Computed values

SrPd2As2 in Fmmm by GGA-PBEsol -> average volume per atom 19.4 A^3/atom
CaCd2P2 in P-3m1 by revPBE -> calculated bandgap energy 1.06 eV [experimental value: band gap 1.58 eV (powder, photoluminescence)]
TiTaSi2 in R-3m by r²SCAN -> average volume per atom 16.6 A^3/atom
bcc elemental sodium by GGA-PBEsol -> length of lattice vector a 4.152 Å, density 1.066 g/cm3, mean nearest-neighbour (NN) spacing 3.596 Å, mean Na–neighbor distance (8 nearest neighbors) 3.596 Å [experimental value: a = 4.28 Å (bcc, 298 K), density 0.97 g/cm³ (bcc)]
Ti2InC MAX phase by GGA-PBEsol -> calculated bandgap energy 0.00 eV [experimental value: band gap 0 eV (a metal, no gap)]
rutile stannic oxide by GGA-PBEsol -> incompressibility 191 GPa [experimental value: bulk modulus 212.3 GPa (cassiterite (rutile structure), 298 K, adiabatic)]
zinc(II) oxide, -1% uniaxial strain parallel to [0001] by LDA+U -> energy relative to the unstrained structure 0.604 meV/atom
MgNi2Sb in Fm-3m by WC -> D(E) averaged from about 0.2 eV below to about 0.2 eV above E_F 0.444 states/eV per atom, mean magnitude of the group velocity on the Fermi surface 5.984 10⁵ m/s
LuRu in Pm-3m by GGA-PBEsol -> stiffness matrix element C44 51.93 GPa, polycrystalline Poisson's ratio ν (Hill average) 0.315, longitudinal wave speed c_L in a polycrystal 4.130 km s⁻¹, polycrystalline shear wave velocity 2.146 km s⁻¹, θ_D^el 273.9 K
silver hydrogen fluoride in R-3m by GGA-PBE -> conduction-band effective mass 0.58 m₀
NaCl-type barium sulphide, biaxially strained by +1% in the (001) plane by GW (G₀W₀@PBE) -> calculated bandgap energy 3.51 eV [experimental value: unstrained BaS (rock salt, Fm-3m): band gap 3.78 eV (indirect)]
rock-salt niobium(IV) carbide, +1.5% strain along [001], no Poisson relaxation by GGA-PBEsol -> mean nearest-neighbour (NN) spacing 2.225 Å, shortest Nb–neighbor distance in the first coordination shell 2.225 Å, maximum first-shell Nb–neighbour separation r_max 2.258 Å